Computed values

[HSE06 hybrid DFT] monoclinic O₄TiTl₄ [Cm]: theoretical minimum direct band gap = 1.35 eV, crystal density = 8.42 g cm⁻³
[HSE06 hybrid DFT] monoclinic Cu₂Te₃Zr [C2/m]: theoretical minimum direct band gap = 0.59 eV
[HSE06 hybrid DFT] orthorhombic AuRbTe [Pmma]: theoretical minimum direct band gap = 1.60 eV
[HSE06 hybrid DFT] monoclinic BiCdClO₂ [P2₁/m]: theoretical minimum direct band gap = 4.30 eV
[HSE06 hybrid DFT] elpasolite BiCs₂F₆Na: theoretical minimum direct band gap = 6.72 eV
[HSE06 hybrid DFT] Er2Cl3 [C2/m] (remark: 4f levels left out): theoretical minimum direct band gap = 1.49 eV
[DFT (PBEsol)] trigonal C₈F₁₅N₃Si₆ [P3]: theoretical minimum direct band gap = 0.20 eV
[HSE06 hybrid DFT] orthorhombic CsInO₆Pb₂ [Immm]: theoretical minimum direct band gap = 2.51 eV
[HSE06 hybrid DFT] orthorhombic Bi₂Cs₂Th [Ibam]: theoretical minimum direct band gap = 1.13 eV
[PBE+U] monoclinic FMnNiO₄P [C2/c]: theoretical minimum direct band gap = 3.01 eV
[HSE06 hybrid DFT] plumboselite (Pb3O2(SeO3)) [Cmc21]: theoretical minimum direct band gap = 3.58 eV
[r²SCAN+D4] triclinic Cl₅O₂S₂ [P1]: theoretical minimum direct band gap = 2.73 eV
[HSE06 hybrid DFT] monoclinic Ba₂F₅Rb [C2/c]: theoretical minimum direct band gap = 7.22 eV
[HSE06 hybrid DFT] Ruddlesden-Popper Ba2PbO4 [I4/mmm]: theoretical minimum direct band gap = 3.17 eV
[r²SCAN0] rhombohedral caesium iodate (CsIO₃) [R3m]: theoretical minimum direct band gap = 5.45 eV, crystal density = 5.04 g cm⁻³, ΔE vs. competing phases = -84 meV per atom [lab value: band gap 4.2 eV (powder); CsIO3 (phase not stated): density 4.85 g/cm³ (298 K)]
[HSE06 hybrid DFT] SBr2 [P21]: theoretical minimum direct band gap = 2.13 eV
[HSE06 hybrid DFT] rhombohedral F₆PaTl [R3̄]: theoretical minimum direct band gap = 4.69 eV
[HSE06+D3] BaS2 [P63/mmc]: theoretical minimum direct band gap = 3.17 eV, crystal density = 3.41 g cm⁻³, ΔE vs. competing phases = 205 meV per atom [lab value: BaS2 (YbS2 type, C2/c): density 3.84 g/cm³ (single crystal, X-ray density, X-ray diffraction)]
[r²SCANh] CsNaCdTe2 [Cccm]: theoretical minimum direct band gap = 2.69 eV, crystal density = 4.58 g cm⁻³
[HSE06 hybrid DFT] hexagonal KN₂Re [P6₃/mmc]: theoretical minimum direct band gap = 2.34 eV
[HSE06 hybrid DFT] orthorhombic LiMgO₄Ta [Cmcm]: theoretical minimum direct band gap = 6.18 eV
[r²SCAN+U] monoclinic Cu₂NiO₄ [C2/c]: theoretical minimum direct band gap = 0.60 eV
[HSE06 hybrid DFT] trigonal ILiSnTe [P3m1]: theoretical minimum direct band gap = 0.78 eV
[HSE06 hybrid DFT] tetragonal LaNaS₄ [P4/nbm]: theoretical minimum direct band gap = 2.70 eV